Calculated properties

Formula & Space group & Case & lab value & Functional & Remark & Average volume per atom [Å³ per atom] \\
\hline
orthorhombic Pd2B & Pnnm & (100)-plane biaxial strain: -2.4% & unstrained Pd2B (Pnnm): volume 12.47 Å³/atom (diffraction) & r2SCAN-L & - & 12.8 \\
orthorhombic Ca3In2Al & Cmmm & - & - & rev-vdW-DF2 & - & 27.3 \\
trigonal Ag3O & P-31m & - & volume 15.16 Å³/atom (diffraction) & HSE06 & - & 15.5 \\
CuMnAs & P4/nmm & -1% biaxial strain in the (001) plane & - & CHGNet 0.3.0 (machine-learned potential) & not the ground state & 14.1 \\
trigonal Zr3SSeTe4 & P3m1 & - & - & rev-vdW-DF2 & - & 28.6 \\
rhombohedral Ta2CoAl3 & R-3m & +1% uniaxial strain parallel to [11-20] & - & r2SCAN+rVV10 & - & 14.5 \\
tetragonal Ti2Ru3AgAl2 & P4/mmm & - & - & LDA & - & 13.9 \\
rhombohedral Mg2CdZnSe4 & R3m & - & - & rVV10 & - & 21.7 \\
trigonal Al2Ga2P3As & P3m1 & - & - & BEEF-vdW & - & 21.6 \\
rhombohedral ZrNb2Si2C5 & R3m & - & - & PBEsol & - & 12.9 \\
cubic titanium diselenide (TiSe2) & Fd-3m & - & TiSe2 (P-3m1): volume 21.80 Å³/atom (diffraction) & r²SCAN & - & 22.6 \\
monoclinic Ti2PtS4Se2 & C2/m & - & - & r2SCAN+D3(BJ) & - & 20.2 \\
orthorhombic TaRuRhNi & Pmmm & - & - & BEEF-vdW & - & 14.2 \\
monoclinic NaO2Cl & C2/c & +1% uniaxial strain parallel to [001] & - & r2SCAN+D3(BJ) & - & 14.3 \\
tetragonal MnMg3Se4 & P-42m & - & - & r²SCAN & - & 26.1 \\
tetragonal CrRh2Sn & I4/mmm & -2% uniaxial strain parallel to [110] & - & PBEsol & - & 14.6 \\
orthorhombic WMo3Te8 & Imm2 & (010)-plane biaxial strain: +3% & - & r2SCAN+rVV10 & - & 26.8 \\
orthorhombic SrTiSi2O7 & Cmcm & +1.5% uniaxial strain parallel to [001] & - & r²SCAN & - & 12.6 \\
zincite (zinc oxide) & - & -1% uniaxial strain parallel to [1-100] & unstrained ZnO (P63mc): volume 11.90 Å³/atom (293 K, diffraction) & r2SCAN+D3(BJ) & - & 11.7 \\
SnGe2Si5 & P3m1 & - & - & PBEsol & - & 22.2 \\
orthorhombic CaCuC2 & Amm2 & - & - & r2SCAN+rVV10 & - & 12.9 \\
lonsdaleite germanium & - & - & Ge (Fd-3m): volume 22.63 Å³/atom (diffraction) & r2SCAN-L & - & 23.3 \\
trigonal Y3AsTe2 & P-3m1 & (0001)-plane biaxial strain: -0.75% & - & HSE06 & - & 27.2 \\
Ba3InO & Pm-3m & - & - & SevenNet-0 (machine-learned potential) & - & 34.1 \\
tetragonal CsK2BiO4 & I-42m & at 5 GPa & - & PET-OMAD-S (machine-learned potential) & - & 19.4 \\
orthorhombic InGa2P2As & Imm2 & - & - & LDA & - & 21.9 \\
cubic Nb6TeSe & Pm-3 & - & - & HSE06 & - & 17.3 \\
In3Al3NP5 & P3m1 & at 4.5 GPa & - & PBEsol & - & 20.1 \\
monoclinic SnZn3TeSe3 & Pm & - & - & r²SCAN & - & 26.5 \\
trigonal Mg3Hg5S5Te3 & P3m1 & - & - & r²SCAN & - & 28.3 \\
monoclinic ScCuSTe & C2/m & - & - & r²SCAN & - & 22.0 \\
Ti2S & P-3m1 & - & Ti2S (Pnnm): volume 14.72 Å³/atom (diffraction) & PBEsol & - & 15.7 \\